Calculated properties

1. L12 Ag3Au (space group Pm-3m): PBE (remark: doubtful) volume 17.8 A^3/atom
2. HfZrS2Se2 (space group P-3m1, trigonal), neutral S-on-Se antisite, 24-atom cell, chemical potentials of the pure elements: PET-OMat-S+D3(BJ) (machine-learned potential) defect formation energy -0.55 eV
3. LiSbTe2 (space group P-421m, tetragonal), (100) surface, 3.7 Å slab: SevenNet-0 (machine-learned potential) surface energy 0.24 J/m2
4. TiZrHf2Si4 (space group Pm, monoclinic), at a (001) biaxial strain of +4.5%, indices referred to the ordered structure's axes: revPBE mean density of states in a window of roughly ±0.4 eV centred on E_F 0.333 states/eV per atom
5. BiKO3 (space group R-3c, rhombohedral): AM05 volume 14.9 A^3/atom
6. Cr2HfZr3N6 (space group P-62m, hexagonal): PBE (remark: doubtful: it includes the strain energy of another functional's geometry) formation enthalpy -1.08 eV atom⁻¹
7. antifluorite Li2Se: PBEsol formation enthalpy -1.25 eV atom⁻¹ [experiment: formation enthalpy -420 kJ/mol (298 K, thermochemical tables)]
8. hexagonal BiNa3 (space group P63/mmc, hexagonal), (0001) surface, 11.2 Å slab: r2SCAN mean nearest-neighbour distance 3.242 Å, height difference between the highest and lowest nuclei in the film 8.373 Å, shortest interatomic contact 3.123 Å
9. ordered Ba0.5Sr0.5 (space group Cmmm, orthorhombic): MACE-MPA-0 (machine-learned potential) formation enthalpy 0.01 eV atom⁻¹
10. ScSbSeTe2, neutral Te-on-Sb antisite in a sheet, 35-atom cell, chemical potentials of the pure elements: r2SCAN defect formation energy 1.28 eV
11. Ga2InP3 (space group Cmc21, orthorhombic), (110) surface, 3.9 Å slab: PBEsol ionization potential 5.73 eV
12. VGaC2 (space group R3m, rhombohedral), (11-20) surface, 4.9 Å slab: LDA work function φ 4.38 eV
13. rock-salt MgO, (110) surface, 4.5 Å slab: PBE electron affinity 3.20 eV [experiment: MgO (Fm-3m): electron affinity 1 eV]
14. Au2O3 (space group Fdd2), neutral H interstitial, 30-atom cell: AM05 theoretical width of the largest electronic gap close to E_F 0.690 eV, theoretical E_LUMO − E_HOMO 0.000 eV
15. L10 HgPd, (110) surface, 10.6 Å slab: LDA theoretical electronic band gap 0.00 eV
16. Al4AsSb3 (space group P-43m): PBEsol formation enthalpy -0.17 eV atom⁻¹